DFT results

- orthorhombic Ag₂SbS₃ (Imm2, No. 44), (010)-oriented surface, film thickness 11.8 Å: PBEsol (remark: doubtful: the cell's symmetry or starting geometry may have kept it from a lower structure) DOS within ~0.2 eV of EF 0.258 states/eV per atom
- tetragonal ScFeGe (I4/mmm, No. 139): vdW-DF DOS within ~0.2 eV of EF 0.439 states/eV per atom, spin polarization P close to the Fermi level -21.95 %, maximum site-projected spin moment 0.330 Bohr magnetons; vs measured: ScFeGe (P-62m): ordered moment 0.53 μB (for Fe, at 4 K, by neutron diffraction, on a single crystal)